Computed values

- UPt2B (P6222): DFT (PBE) largest atom-resolved magnetic moment 2.21 Bohr magnetons, net magnetization 0.45 T, absolute spin polarisation at the Fermi level 68 %, energy advantage of parallel spin alignment over the best alternative arrangement 17 meV per magnetic atom
- Cr2Al5TlO12 (R-3, no. 148): r2SCAN+rVV10 largest atom-resolved magnetic moment 2.13 Bohr magnetons, net magnetization 0.00 T, energy advantage of parallel spin alignment over the best alternative arrangement -7 meV per magnetic atom
- CeRu4Si4 (I4/mmm): DFT (r2SCAN) largest atom-resolved magnetic moment 0.64 Bohr magnetons, net magnetization 0.00 T, absolute spin polarisation at the Fermi level 0.0 %, energy advantage of parallel spin alignment over the best alternative arrangement -15 meV per magnetic atom
- antipovite (Cu5O10P2): DFT (r2SCAN) largest atom-resolved magnetic moment 0.65 Bohr magnetons, net magnetization 0.00 T, energy advantage of parallel spin alignment over the best alternative arrangement -25 meV per magnetic atom
- FeRbSe2 (I-42d, no. 122): r2SCAN+rVV10 largest atom-resolved magnetic moment 3.44 Bohr magnetons, net magnetization 0.00 T [experiment: FeRbSe2 (C2/c): ordered moment 2.66 μB (powder, for Fe, neutron diffraction)]
- RuUSb (P-62m, no. 189): DFT (r2SCAN) largest atom-resolved magnetic moment 2.19 Bohr magnetons, net magnetization 0.41 T, absolute spin polarisation at the Fermi level 70 %, energy advantage of parallel spin alignment over the best alternative arrangement 7 meV per magnetic atom
- Rh3CeB2 (P6/mmm, no. 191): DFT (r2SCAN) (remark: the magnetic order is undecided) largest atom-resolved magnetic moment 0.88 Bohr magnetons, net magnetization 0.14 T, absolute spin polarisation at the Fermi level 5 %, energy advantage of parallel spin alignment over the best alternative arrangement 0.0 meV per magnetic atom [experiment: ordered moment 0.56 μB (for Ce, polarized neutron diffraction), saturation moment per atom 0.06667 μB (hexagonal, quoted from earlier experiments)]
- SnLi7 (Im-3m, no. 229): DFT (r2SCAN) largest atom-resolved magnetic moment 0.07 Bohr magnetons, net magnetization 0.07 T, absolute spin polarisation at the Fermi level 13 %, energy advantage of parallel spin alignment over the best alternative arrangement 1 meV per magnetic atom
- FeTeCl7 (P1, no. 1): r2SCAN+rVV10 largest atom-resolved magnetic moment 3.73 Bohr magnetons, net magnetization 0.00 T, energy advantage of parallel spin alignment over the best alternative arrangement -4 meV per magnetic atom
- Co8Ta4Hf7 (I4/mmm, no. 139): DFT (r2SCAN) largest atom-resolved magnetic moment 1.52 Bohr magnetons, net magnetization 0.00 T, absolute spin polarisation at the Fermi level 0.0 %, energy advantage of parallel spin alignment over the best alternative arrangement -1 meV per magnetic atom
- V2O5H3 (Cm, no. 8): r2SCAN+rVV10 largest atom-resolved magnetic moment 1.18 Bohr magnetons, net magnetization 0.00 T, energy advantage of parallel spin alignment over the best alternative arrangement -7 meV per magnetic atom
- Ni2La2O5 (C2/c, no. 15): r2SCAN+U largest atom-resolved magnetic moment 1.62 Bohr magnetons, net magnetization 0.00 T, energy advantage of parallel spin alignment over the best alternative arrangement -25 meV per magnetic atom